GaPTe2Se2 (space group P1) by WC (remark: doubtful: it relaxed to a cell whose proportions differ from the given one's by over 8%) -> volume 28.9 Å³/atom
Ti3V2C5 (space group No. 12) by r2SCAN+SOC -> volume 9.6 Å³/atom
RuCu5 (space group Pm) by HSE06 -> volume 12.3 Å³/atom
Au3Sn3BiSb2 (space group No. 1) by r2SCAN -> volume 26.1 Å³/atom
Ni3ZnAl2 (space group No. 123) by r2SCAN -> volume 11.7 Å³/atom
SnCdSe2 (space group No. 160) by rev-vdW-DF2 (remark: doubtful: two programs disagree under rev-vdW-DF2) -> volume 30.5 Å³/atom
ZrTiV3Ir (space group No. 160) by HSEsol -> volume 15.2 Å³/atom
Na3VBr6 (space group No. 5) by PBEsol -> volume 28.6 Å³/atom
wolframite-type MgMoO4 by SevenNet-l3i5 (machine-learned potential) -> volume 11.4 Å³/atom; vs experimental value: MgMoO4 (C2/m): volume 13.23 Å³/atom (293 K, diffraction)
RhPtNi2 (space group No. 99) by PET-OMat-S (machine-learned potential) -> volume 12.9 Å³/atom
CoNi5 (space group No. 10) by EAM (force field) -> volume 11.2 Å³/atom
Mg4PdZn2 (space group No. 166) by PET-OMat-S (machine-learned potential) -> volume 19.0 Å³/atom
Hf3MnN (space group No. 63) by PBEsol -> volume 15.2 Å³/atom
Sb2SeS3 (space group No. 8) by PET-OMat-S+D3(BJ) (machine-learned potential) -> volume 23.6 Å³/atom
Mn4PdNi5 (space group No. 47) by BEEF-vdW -> volume 12.8 Å³/atom
CaMg2AsP (space group No. 65) by TPSS -> volume 22.5 Å³/atom